| crystal | symmetry | system | theory | compression modulus [GPa] | experiment |
|---|---|---|---|---|---|
| Au | Fm-3m | - | revTPSS | 176 | bulk modulus = 173.5 GPa (fcc, 298 K) |
| trigonal Se | - | - | r²SCAN+rVV10 | 21 | bulk modulus = 8.3 GPa (298 K) |
| TiWNbC2 | R3m | - | PET-OMat-S (machine-learned potential) | 231 | - |
| BaTaO3 | Pm-3m | - | PET-OMAD-S (machine-learned potential) | 192 | - |
| Mo2WS9 | P-3m1 | - | PET-MAD-S 1.6 (machine-learned potential) | 105 | - |
| Ga3PAs2 | I-4m2 | - | PET-OMAD-S (machine-learned potential) | 69 | - |
| ordered In0.8Al0.2Sb | I-4 | - | SevenNet-0 (machine-learned potential) | 40 | - |
| HfSe2 | P63mc | constrained to the HfS2 lattice | PBE+D3(BJ) | 70 | - |
| cubic perovskite RbPbI3 | - | - | DFT (PBE) | 15 | - |
| GaScNAs | P3m1 | - | PET-MAD-S 1.6 (machine-learned potential) | 93 | - |
| cubic perovskite CsMnF3 | - | - | DFT (PBEsol) | 69 | - |
| bcc Fe | Im-3m | - | AM05 | 216 | bulk modulus = 168 GPa (α, 300 K) |
| ordered Sn0.5Ge0.5Se0.75Te0.25 | Pmmm | - | PET-OMat-S (machine-learned potential) | 48 | - |
| B1 ZnO | - | - | PET-MAD-S 1.6 (machine-learned potential) | 178 | bulk modulus = 202.5 GPa (powder, 300 K, high-pressure X-ray diffraction) |
| ZrGeO4 | I-4m2 | - | DFT (PBEsol) | 180 | ZrGeO4 (I41/a): bulk modulus = 238 GPa |
| Pb | Fd-3m | external pressure of 1.5 GPa | PBE+rVV10L | 35 | Pb (Fm-3m) at ambient pressure: bulk modulus = 41 GPa |
| ordered AlTe0.5Se0.25S0.25 | P3m1 | - | PBE+D3(BJ) | 29 | - |
| HfPtSe4 | P2/m | - | PBE+D3(BJ) | 39 | - |
| Ca2ZnN2 | I4/mmm | - | PBEsol+D3(BJ) | 102 | - |
| Cd4Rh2HgSi | R3m | - | PET-OMAD-S (machine-learned potential) | 72 | - |
| ordered WGe0.5Si0.5O4 | Imm2 | - | SevenNet-l3i5 (machine-learned potential) | 223 | - |
| ordered Mg0.2Hg0.8S | I-4m2 | - | r2SCAN meta-GGA | 59 | - |
| ordered Fe3Sn0.5Si1.5Pb | P3m1 | - | PET-OMat-S (machine-learned potential) | 109 | - |
| CaMg2Bi2 | P-3m1 | - | SevenNet-l3i5+D3(BJ) (machine-learned potential) | 40 | bulk modulus = 36 GPa (resonant ultrasound spectroscopy) |